First-principles data

When GaIn2B3Sb6 (P3m1) is calculated with r²SCAN, the crystal density is 5.887 g cm⁻³, the avg. NN distance rNN is 2.434 Å, the cell parameter a is 4.064 Å, the lattice parameter c is 20.95 Å and the average In-site bond length (4 nearest neighbors) is 2.737 Å.

As measured, MnH2O2 (P-3m1) has a bulk modulus of 41 GPa (powder, neutron diffraction under pressure). When pyrochroite MnH2O2 (P-3m1) is calculated with rev-vdW-DF2 (remark: not the ground state), the compression modulus is 52 GPa.

When ordered Cd0.5Zn0.5O (R3m) (-0.5% biaxial strain in the (11-20) plane) is calculated with PBE+D4, the calculated electronic band gap is 0.00 eV.

When Fe2CoNi (P4/mmm) (-1% biaxial strain in the (100) plane) is calculated with GGA-PBEsol, the near-Fermi-level density of states (DOS, window half-width ≈ 0.2 eV) is 1.156 states/eV per atom, the mean Fermi velocity ⟨vF⟩ is 2.416 10⁵ m/s, the spin polarisation of the electronic states near the Fermi level is -75.22 %, the maximum atom-resolved spin moment is 2.659 μ_B, the energy difference ΔE with respect to the unstrained lattice is -0.190 meV/atom and the direction-averaged in-plane stress σip (positive for tension) is 0.107 GPa.

We ran GFN1-xTB (tight binding) on ordered InP0.25As0.75 (Pmm2) (-2.4% biaxial strain in the (001) plane) and found that its volume per atom is 27.2 Å³ per atom.

When Na3Cu5O4 (Cm) is calculated with GGA-PBEsol, the orientationally averaged effective hole mass (harmonic average) is 0.920 m0.

We ran PBE+D3(BJ) on NaAuClI (Pmm2) and found that its calculated electronic band gap is 0.83 eV.

When ZrTa2B3 (P-3m1) is calculated with GGA-PBEsol, the crystal density is 10.66 g cm⁻³, the avg. NN distance rNN is 2.309 Å, the cell parameter a is 3.286 Å, the lattice parameter c is 8.087 Å and the average B-site bond length (6 nearest neighbors) is 2.328 Å.

When ordered In0.5Ga0.5P (Pmn2_1) (-1.5% biaxial strain in the (001) plane) is calculated with MACE-MPA-0 (machine-learned potential), the volume per atom is 23.4 Å³ per atom.

We ran vdW-DF on NaLiBi2O6 (R3) (remark: doubtful) and found that its orientationally averaged effective hole mass (harmonic average) is 5.411 m0.

We ran revPBE on CdGe2I6 (P-3m1) (+3% biaxial strain in the (0001) plane) and found that its calculated lowest direct band-gap energy E_dir is 2.002 eV.

We ran MACE-MPA-0 (machine-learned potential) on HfNbSi2 (Pmmn) (remark: without LO-TO splitting) and found that its maximum zone-center phonon frequency (no LO-TO splitting) is 374 cm-1.

When ordered In0.5Al0.5P0.5As0.5 (R3m) (+2% biaxial strain in the (10-10) plane) is calculated with GGA-PBEsol, the volume per atom is 24.7 Å³ per atom.

When Ag2CuSn (P2_1/m) (-2.25% biaxial strain in the (010) plane) is calculated with r²SCAN, the near-Fermi-level density of states (DOS, window half-width ≈ 0.2 eV) is 0.244 states/eV per atom, the energy difference ΔE with respect to the unstrained lattice is 7.036 meV/atom and the direction-averaged in-plane stress σip (positive for tension) is -2.804 GPa.

When K2GaBO4 (F-43m) (at 2.5 GPa) is calculated with PET-OMAD-S (machine-learned potential), the volume per atom is 13.2 Å³ per atom.

When Hf2ZrCrC4 (C2/m) is calculated with GGA-PBE, the crystal density is 9.666 g cm⁻³, the avg. NN distance rNN is 2.235 Å, the cell parameter a is 10.62 Å, the b is 3.246 Å, the lattice parameter c is 5.541 Å and the lattice angle β of the conventional cell is 99.46 °.